HSE06 predicts that the (101) surface of rutile WO2 (space group P42/mnm) (4.7 Å film) (remark: doubtful: it includes the strain energy of another functional's geometry) has a surface formation energy of 1.11 J/m2.
r2SCAN predicts that Nb2Cu3Al(10-10) surface (space group P63/mmc, hexagonal) (slab thickness = 8.5 Å) has a work function Φ of 3.96 eV.
LDA gives AuCu4 (space group I4/m, tetragonal) (remark: doubtful: it includes the strain energy of another functional's geometry) a formation enthalpy of 0.01 eV/atom.
HSE06 predicts that Ir4As4TeSe3 (space group R3, rhombohedral) has a crystal density of 11.01 g/cc, an average distance from each atom to its closest neighbor of 2.454 Å, a cell length a of 8.526 Å, a unit-cell parameter c of 10.30 Å, a mean Te–neighbor distance (4 nearest neighbors) of 2.556 Å and a mean Se–neighbor distance (4 nearest neighbors) of 2.507 Å.
PBEsol predicts that a neutral C interstitial in VCrPd6 (space group P4/mmm) (32-atom cell) has an electronic density of states near the Fermi level (within about 0.4 eV) of 0.931 states/eV per atom, a spin polarization around the Fermi energy of 57.99 %, a total spin magnetic moment of the cell of 15.58 Bohr magnetons and a maximum local spin moment of 3.120 Bohr magnetons.
r2SCAN+rVV10 gives V_Mg⁰ (next to 12 Co and 4 Mg) in Mg3HfCo8 (space group P3m1, trigonal) (cell size N_atoms = 36) an electronic density of states near the Fermi level (within about 0.4 eV) of 0.792 states/eV per atom, a spin polarization around the Fermi energy of -54.66 % and a maximum local spin moment of 1.884 Bohr magnetons.
HSE06 gives Cu8Si(100) surface (space group I4/mmm, tetragonal) (slab thickness = 7.5 Å) a computed E_g of 0.00 eV.
BEEF-vdW predicts that Ca6SnSiNF (space group F-43m, cubic) has a median energy of optical transitions of 2.014 eV.
HSE06 gives ScSeS (space group P-1, triclinic) a computed E_g of 2.04 eV.
As measured, SnS2 (P-3m1) has a band gap of 2.2 eV (n-type). r2SCAN gives Se substituting for Sn in SnS2 (space group I41/amd) (1 in 8) a computed largest E_g near the Fermi energy of 1.214 eV and a computed occupied-unoccupied gap of 1.214 eV.
r2SCAN gives CoV(10-10) surface (space group P63/mmc, hexagonal) (slab thickness = 4.1 Å) (remark: doubtful) a work function Φ of 4.54 eV.
r2SCAN gives V_C⁰ (next to 3 Mo and 3 Nb) in TaNbMo2C2 (space group P3m1, trigonal) (24-atom supercell, referenced to the pure elements) an E_form of 2.52 eV.
rVV10 gives Sb substituting for Nb (site 2 of 2) in TaNb2MoS8 (space group P1) (1 in 4) a cell length a of 3.377 Å, a cell length b of 5.897 Å, a unit-cell parameter c of 12.72 Å, a mean distance between the dopant and its 6 nearest neighbours of 2.635 Å and a per-atom volume change ΔV/V_0 of 2.923 %.
r2SCAN predicts that RuRh4Pt4(100) surface (space group I4/mmm, tetragonal) (slab thickness = 12.2 Å) has a computed E_g of 0.00 eV.
MACE-MPA-0 (machine-learned potential) predicts that CaZnIn (space group P-62m) has an isotropic shear modulus μ (Hill approximation) of 20.12 GPa, an E_Hill of 50.86 GPa, an elastic stiffness c11 of 58.21 GPa, an elastic stiffness c12 of 23.71 GPa, an elastic stiffness c13 of 26.50 GPa and an elastic stiffness c33 of 53.41 GPa.
r2SCAN predicts that V_Ta⁰ (site 5 of 7) in ordered Ta1.75Nb0.25N (space group P3m1, trigonal) (48-atom supercell, referenced to the pure elements) has an E_form of 2.30 eV.
HISS+SOC predicts that CuPbAsO4 (space group P-1, triclinic) has a computed direct gap E_g,dir of 3.852 eV.
r2SCAN predicts that HfMn4As2 (space group P42/mnm, tetragonal) has an electronic density of states near the Fermi level (within about 0.4 eV) of 0.706 states/eV per atom, a spin polarization around the Fermi energy of -5.78 % and a maximum local spin moment of 1.674 Bohr magnetons.
PBEsol predicts that Si_Mn in CuAu-I-type PtMn (site fraction 1/16) (remark: not the ground state) has an electronic density of states near the Fermi level (within about 0.4 eV) of 0.608 states/eV per atom, a spin polarization around the Fermi energy of -6.74 %, a total spin magnetic moment of the cell of 63.98 Bohr magnetons and a maximum local spin moment of 3.845 Bohr magnetons.
In experiments on In0.75Ga0.25P (P63mc), the band gap is 1.6 eV (nanostructure, 10 K, photoluminescence assigned to band-to-band emission). HSEsol predicts that P_In⁰ (site 2 of 3) in ordered In0.75Ga0.25P (space group I212121, orthorhombic) (cell size N_atoms = 32) has a computed largest E_g near the Fermi energy of 0.456 eV, a computed occupied-unoccupied gap of 0.000 eV and a maximum local spin moment of 0.033 Bohr magnetons.
r2SCAN-L predicts that Sc2Cd (space group Fmmm, orthorhombic) has an electronic density of states near the Fermi level (within about 0.4 eV) of 1.273 states/eV per atom.
r2SCAN predicts that Pb6STe2Se3 (space group C2/m, monoclinic) (remark: doubtful) has an electron effective mass of 0.15 m₀.
LDA predicts that AgZnInS3 (space group P1, triclinic) has a computed E_g of 0.34 eV.
PBEsol predicts that Pb2Cd2S3Te (space group P1, triclinic) has a computed largest E_g near the Fermi energy of 0.446 eV and a computed occupied-unoccupied gap of 0.446 eV.
PET-OMAD-S (machine-learned potential) predicts that Ti2InS(11-20) surface (space group R3m, rhombohedral) (slab thickness = 10.0 Å) has a surface formation energy of 1.38 J/m2.
SevenNet-0 (machine-learned potential) predicts that Zn_Sc⁰ (5-fold site) in Sc2Zn2O5 (space group R3m, rhombohedral) (36-atom supercell, referenced to the pure elements) has an E_form of 5.46 eV.
HSE12s gives Sc3Fe4Ge2Si2 (space group Immm, orthorhombic) (remark: not the ground state) an electronic density of states near the Fermi level (within about 0.4 eV) of 0.316 states/eV per atom, a spin polarization around the Fermi energy of -31.35 % and a maximum local spin moment of 3.262 Bohr magnetons.
TASK gives In_Zn (site 1 of 2) in MgCdZn2Se4 (space group P3m1, trigonal) (site fraction 1/8) (remark: doubtful: the moment doesn't fit the electron count, so bands are partly filled on this k-mesh) a computed largest E_g near the Fermi energy of 1.622 eV and a computed occupied-unoccupied gap of 0.000 eV.
SG4 predicts that TaPt8(001) surface (space group I4/mmm, tetragonal) (slab thickness = 3.9 Å) has an electronic density of states near the Fermi level (within about 0.2 eV) of 1.030 states/eV per atom.
PBEsol predicts that Pd2Ag7 (space group P-31m, trigonal) has a min. optical phonon freq. at Γ (imag. as negative) of 72.18 cm⁻¹.
r2SCAN predicts that Sr3PtAlIn2Sn2 (space group Amm2) has an electronic density of states near the Fermi level (within about 0.4 eV) of 0.416 states/eV per atom and a mixing enthalpy with respect to P-62m Sr3PtIn3Sn2 and P-62m Sr3PtAl3Sn2 of -0.440 meV atom⁻¹.
DD-RSH-CAM gives ZnIn2SSe3 (space group P1, triclinic) a computed largest E_g near the Fermi energy of 2.391 eV and a computed occupied-unoccupied gap of 2.391 eV.